Calculated properties

Pd₈TeS (space group P4̄), (001)-plane biaxial strain: -2.4% by DFT-PBEsol => volume 15.4 Å³/atom
Cs2Pb2Cl5Br (space group Amm2) by DFT-r2SCAN => volume 36.6 Å³/atom
AgCuAl₂ (space group R3m) by DFT-PBEsol => volume 14.8 Å³/atom
χ-WCo₃, (0001)-plane biaxial strain: -3% by PET-OMat-S (machine-learned potential) => volume 11.0 Å³/atom; vs observed: unstrained WCo3 (P63/mmc): volume = 11.69 Å³/atom (diffraction)
rhombohedral GdOF by DFT-HSE06 => volume 13.9 Å³/atom
Ba2HfTiRh2P4 (space group C222) by HISS+SOC => volume 21.1 Å³/atom
Y₃Au₂In (space group P4/mmm), (100)-plane biaxial strain: -1% by DFT-PBEsol => volume 23.3 Å³/atom
Be₂ScWS₃O₃ (space group P1) by PET-OMAD-S (machine-learned potential) => volume 13.0 Å³/atom
Mg₂ZnCdSe₄ (space group Cm) by r²SCAN-L => volume 25.9 Å³/atom
Hf₄Si₂AsPTe₄ (space group I4̄2m) by vdW-DF2 => volume 25.7 Å³/atom
RuGe₂ (space group C2/m), pressurized to 20 GPa by r²SCAN+SOC => volume 14.1 Å³/atom
Ca₄Fe (space group Pm3̄m) by PET-OMat-S (machine-learned potential) => volume 35.7 Å³/atom
KNaAg2C4N4 (space group P2/m), at 6 GPa by AM05 => volume 15.0 Å³/atom
MgCd₂Se₂Te (space group Imm2) by DFT-PBEsol => volume 29.5 Å³/atom
Nb2CN (space group Amm2) by SOGGA => volume 11.5 Å³/atom
Al₄N₃P (space group P3m1) by r²SCAN-L => volume 12.4 Å³/atom
LuOsSi₃ (space group I4mm) by optPBE-vdW => volume 17.3 Å³/atom
TiMoSi4C6 (space group Pmm2) by r²SCAN-L => volume 11.2 Å³/atom
Ca₄P₂ClI (space group R3̄m) by DFT-r2SCAN => volume 27.6 Å³/atom
Ba₂BiInS₅ (space group Cmc2₁) by DFT-r2SCAN => volume 27.8 Å³/atom; vs observed: volume = 27.36 Å³/atom (293 K, diffraction)
In₂GaAlSe₄ (space group C2) by DFT-r2SCAN => volume 28.0 Å³/atom
Ga₂TeS₄ (space group C2/m) by r²SCAN+D3(BJ)-ATM+SOC => volume 23.8 Å³/atom
Au (space group Fm3̄m), +3% strain applied along the [001] axis by DFT-r2SCAN => volume 17.6 Å³/atom; vs observed: unstrained Au (Fm-3m): volume = 16.88 Å³/atom (293 K, diffraction)
CuAsSe (space group Pnma) by r²SCAN+rVV10 => volume 21.1 Å³/atom; vs observed: CuAsSe (Pbcn): volume = 21.29 Å³/atom (diffraction)